SevenNet-l3i5 (machine-learned potential) run on Sn3STe2 (space group No. 164) finished: bulk modulus = 44 GPa
GW (G0W0@PBEsol) run on zinc-blende BP, (001) in-plane biaxial strain of +0.75% finished: calculated smallest direct gap = 4.165 eV [experiment: BP (F-43m): smallest direct gap = 4.25 eV (film, photo- and electroreflectance)]
LAK run on Co3GaN (space group Pm-3m) (remark: doubtful) finished: volume = 11 Å³ per atom
PET-MAD-S 1.6 (machine-learned potential) run on HfSiO4 (space group No. 186) finished: volume = 23 Å³ per atom [experiment: HfSiO4 (I41/amd): volume = 10.73 Å³/atom (diffraction)]
DFT (PBE) run on Cr5B3 (space group No. 140) finished: density of states within about 0.4 eV of the Fermi level = 0.792 states/eV per atom
DFT-LDA run on VSn3S6Se2 (space group No. 10), biaxially strained by +1.6% in the (001) plane, cell otherwise fixed finished: calculated band gap = 0.0 eV
PW91 run on TiSiC2 (space group No. 186), -4.5% [1-100] uniaxial strain finished: hole mass (harmonic mean over directions) = 0.466 m_e
PET-OMAD-S+D3(BJ) (machine-learned potential) run on Y2ScAlN4 (space group No. 8) (remark: without LO-TO splitting) finished: top optical phonon = 647 cm⁻¹
DFT (PBEsol) run on Si4C3Ge (space group Amm2) finished: density of states within about 0.2 eV of the Fermi level = 0.107 states/eV per atom
DFT-LDA run on Zr2S3Te (space group P3m1) finished: density of states within about 0.2 eV of the Fermi level = 0.448 states/eV per atom
GFN1-xTB (tight binding) run on InGa7P8 (space group No. 156), (0001) in-plane biaxial strain of +3% finished: volume = 24 Å³ per atom
DFT (PBE) run on B2 HfCo (space group No. 221) (remark: not the ground state; doubtful) finished: largest spin moment on one atom = 0.694 μB
r2SCAN meta-GGA run on CuCl (space group No. 225) (remark: doubtful: it includes the strain energy of another functional's geometry) finished: energy relative to the wurtzite structure = 111.8 meV/atom
DFT (PBEsol) run on CsRbBi2F8 (space group P2/m), -1% biaxial strain in the (010) plane finished: volume = 19 Å³ per atom
DFT-LDA run on Co2Ni2SiGe3 (space group Pm), +1.6% biaxial strain in the (001) plane finished: density of states within about 0.2 eV of the Fermi level = 0.370 states/eV per atom, energy relative to the unstrained cell = 5.713 meV/atom, mean in-plane stress, positive in tension = 4.481 GPa
DFT (PBE) run on TiCrC2 (space group No. 166), uniaxial ε_[0001] = -3.6%, ε⊥ = 0 finished: density of states within about 0.2 eV of the Fermi level = 0.577 states/eV per atom, mean Fermi velocity = 2.665 10⁵ m/s, energy relative to the unstrained cell = 21.43 meV/atom, uniaxial stress, positive in tension = -20.91 GPa